Calculated properties

When Ag5CuSn2 in Pmm2 (-1.5% uniaxial strain along [100]) is calculated with DFT-PBEsol, the electronic DOS in a window of about ±0.2 eV centered on the Fermi energy is 0.282 states/eV per atom and the stress along the uniaxial loading direction (positive for tension) is -1.514 GPa.
When TaSe4 in P4/mcc is calculated with DFT-PBEsol, the electronic DOS in a window of about ±0.2 eV centered on the Fermi energy is 0.252 states/eV per atom, the G_VRH is 36.91 GPa, the Hill Young's modulus E_H is 90.57 GPa, the elastic constant C11 is 121.8 GPa, the elastic constant C12 is 29.46 GPa and the elastic constant C13 is 13.90 GPa.
We ran DFT-PBEsol on VGe3 in Pm-3n (ε_[111] = +1.6%, uniaxial) and found that its electronic DOS in a window of about ±0.2 eV centered on the Fermi energy is 0.578 states/eV per atom, its near-E_F spin polarization is -36.43 %, its maximum site-projected spin moment is 1.395 μB, its strain energy per atom is -0.038 meV atom⁻¹ and its stress along the uniaxial loading direction (positive for tension) is -0.165 GPa.
We ran DFT-PBE on MnS in P63/mmc (ε_[11-20] = -2.4%, uniaxial) (remark: doubtful) and found that its electronic DOS in a window of about ±0.2 eV centered on the Fermi energy is 0.109 states/eV per atom.
When Ca in I4/mmm is calculated with DFT-r2SCAN, the electronic DOS in a window of about ±0.2 eV centered on the Fermi energy is 1.439 states/eV per atom and the average electron speed at the Fermi level is 4.074 10⁵ m/s.
When HfNbTi2Si4 in Pmmm (pressurized to 5 GPa) is calculated with DFT-PBE, the electronic DOS in a window of about ±0.2 eV centered on the Fermi energy is 0.552 states/eV per atom.
When 1T-GeSe2 in P-3m1 (on the lattice of SnSe2) is calculated with LDA (VWN) (remark: doubtful), the electronic DOS in a window of about ±0.2 eV centered on the Fermi energy is 0.366 states/eV per atom.
When Ta3WC2N2 in Cm (+2.4% (100) biaxial strain, out-of-plane dimension fixed) is calculated with DFT-PBEsol, the electronic DOS in a window of about ±0.2 eV centered on the Fermi energy is 0.396 states/eV per atom, the strain energy per atom is 31.66 meV atom⁻¹ and the mean in-plane stress (negative in compression) is 18.62 GPa.
When Ag2Se in Cmce is calculated with DFT-r2SCAN, the electronic DOS in a window of about ±0.2 eV centered on the Fermi energy is 0.035 states/eV per atom.
We ran DFT-r2SCAN on a two-dimensional crystal of NbZrS2Te2 (+2.4% in-plane biaxial strain) and found that its electronic DOS in a window of about ±0.2 eV centered on the Fermi energy is 0.585 states/eV per atom, its strain energy per atom is 9.865 meV atom⁻¹ and its average in-plane stress (tensile positive) is 1.715 N/m.
We ran MS2 on SnSi2 in I4/mmm and found that its electronic DOS in a window of about ±0.2 eV centered on the Fermi energy is 0.449 states/eV per atom.
When LaAgPb5 in P4/mmm (+1.5% biaxial strain in the (001) plane) is calculated with DFT-PBEsol, the electronic DOS in a window of about ±0.2 eV centered on the Fermi energy is 0.447 states/eV per atom and the mean in-plane stress (negative in compression) is 0.573 GPa.
We ran DFT-PBEsol on Ti3Nb2C2N3 in Imm2 (-2.25% (001) biaxial strain, out-of-plane dimension fixed) and found that its electronic DOS in a window of about ±0.2 eV centered on the Fermi energy is 0.369 states/eV per atom, its strain energy per atom is 24.82 meV atom⁻¹ and its mean in-plane stress (negative in compression) is -18.27 GPa.
When Hf2ZrN2 in R-3m (+2.4% equibiaxial strain in (10-10)) is calculated with DFT-PBEsol, the electronic DOS in a window of about ±0.2 eV centered on the Fermi energy is 0.407 states/eV per atom.
When CrPtS4 in P2/m is calculated with DFT-r2SCAN, the electronic DOS in a window of about ±0.2 eV centered on the Fermi energy is 0.403 states/eV per atom, the near-E_F spin polarization is 21.97 % and the maximum site-projected spin moment is 2.617 μB.
When MnFeB8 in P2/m is calculated with DFT (LDA) (remark: doubtful), the electronic DOS in a window of about ±0.2 eV centered on the Fermi energy is 0.214 states/eV per atom and the near-E_F spin polarization is -5.54 %.
We ran RPBE on BiSbN2Cl2 in Cmmm (remark: doubtful) and found that its electronic DOS in a window of about ±0.2 eV centered on the Fermi energy is 0.293 states/eV per atom.
We ran WC on Nb3Ta3PtAl in R3 (in the Nb3Mo3PtAl lattice) and found that its electronic DOS in a window of about ±0.2 eV centered on the Fermi energy is 1.283 states/eV per atom.
We ran DFT-PBEsol on stannite Cu2MnSnS4 in I-42m and found that its electronic DOS in a window of about ±0.2 eV centered on the Fermi energy is 0.155 states/eV per atom, its near-E_F spin polarization is 21.33 % and its maximum site-projected spin moment is 3.889 μB. As measured, Cu2MnSnS4 (I-42m) has an ordered moment of 4.28 μB (single crystal, for Mn, 2 K, single-crystal neutron diffraction).
We ran DFT-PBE on ordered W0.4Mo0.6 in C2/m (ε_[001] = +1%, uniaxial) and found that its electronic DOS in a window of about ±0.2 eV centered on the Fermi energy is 0.575 states/eV per atom, its strain energy per atom is 1.490 meV atom⁻¹ and its stress along the uniaxial loading direction (positive for tension) is 2.850 GPa.
When YSc in P-6m2 (ε_[0001] = +1.5%, uniaxial) is calculated with WC, the electronic DOS in a window of about ±0.2 eV centered on the Fermi energy is 1.950 states/eV per atom and the average electron speed at the Fermi level is 2.527 10⁵ m/s.
We ran DFT-PBEsol on CaIn2 in Fd-3m and found that its electronic DOS in a window of about ±0.2 eV centered on the Fermi energy is 0.505 states/eV per atom.
When YPb3 in Pm-3m is calculated with DFT-r2SCAN (remark: doubtful), the electronic DOS in a window of about ±0.2 eV centered on the Fermi energy is 0.513 states/eV per atom and the average electron speed at the Fermi level is 6.388 10⁵ m/s.
We ran DFT-PBE on L10 NiFe and found that its electronic DOS in a window of about ±0.2 eV centered on the Fermi energy is 0.638 states/eV per atom, its average electron speed at the Fermi level is 4.636 10⁵ m/s, its near-E_F spin polarization is -46.49 %, its maximum site-projected spin moment is 2.659 μB, its G_VRH is 86.87 GPa and its Hill Young's modulus E_H is 227.5 GPa. Experimentally, Fe0.5Ni0.5 (alloy, Fm-3m) has an ordered moment of 2.6 μB (for Fe, neutron diffraction and magnetometry).